Computed values

WC gives Ba3GeS4O (R3m, No. 160) (remark: doubtful: it includes the strain energy of another functional's geometry) a formation energy of -1.76 eV per atom.
SCAN+rVV10 gives Sn3Se4Te2 (P-3m1, No. 164) a volume of 28.3 Å³ per atom.
DFT-HSE06 predicts that HfTaGa (Ima2) has a formation energy of -0.41 eV per atom.
DFT-PBEsol gives Rb2MgCdF6 (Fm-3m) (+2.25% biaxial strain in the (001) plane, other dimensions held) an energy relative to the unstrained cell of 7.059 meV/atom and a mean in-plane stress, positive in tension of 3.130 GPa.
PET-MAD-S 1.6+D3(BJ) (machine-learned potential) gives Cs2PdH3Cl (Amm2, No. 38) (remark: doubtful: it relaxed to a cell whose proportions differ from the given one's by over 8%) a bulk modulus of 14 GPa.
mBEEF gives SnTaF6 (Fm-3m, No. 225) a density of states within about 0.2 eV of the Fermi level of 1.601 states/eV per atom.
DFT-r2SCAN predicts that AgCu (Pm-3m, No. 221) has a density of states within about 0.2 eV of the Fermi level of 0.298 states/eV per atom.
DFT-r2SCAN predicts that BaCu2AlS4 (I-42m, No. 121) (remark: doubtful) has a resistivity from phonons at 300 K (in the basal plane) of 107.1 μΩ cm, a resistivity from phonons at 300 K (along c) of 216.7 μΩ cm, an electron-phonon coupling constant λ of 0.613 and an electrons' mean free path at 300 K of 2.946 nm.
GFN1-xTB (tight binding) predicts that Al4P3As (P-4m2) (+2% biaxial strain in the (001) plane, other dimensions held) (remark: without LO-TO splitting) has a highest zone-center phonon of 395 cm⁻¹.
PBEsol+D4 predicts that H3SBr (R3m, No. 160) has a volume of 14.3 Å³ per atom.
rVV10 predicts that Ga5Al3TeSe7 (P3m1) (-2.25% biaxial strain in the (0001) plane, other dimensions held) (remark: without LO-TO splitting) has a highest zone-center phonon of 446 cm⁻¹.
PET-OMat-S (machine-learned potential) predicts that Rh5Cu (P4/mmm) (at 8 GPa) has a volume of 13.3 Å³ per atom.
DFT-PBEsol gives MgCd4S5 (I-4m2) a formation energy of -0.80 eV per atom.
Experimentally, ZnTe (F-43m) has a volume of 28.08 Å³/atom (diffraction). HSE06+D3(BJ) gives ZnTe (C2/m) a volume of 26.3 Å³ per atom.
BLYP gives SrCu2O3 (Cmmm) (remark: without LO-TO splitting) a highest zone-center phonon of 557 cm⁻¹.
optB86b-vdW predicts that Na2TeBr4I2 (C2/m, No. 12) has a hole mass (harmonic mean over directions) of 3.047 m_e.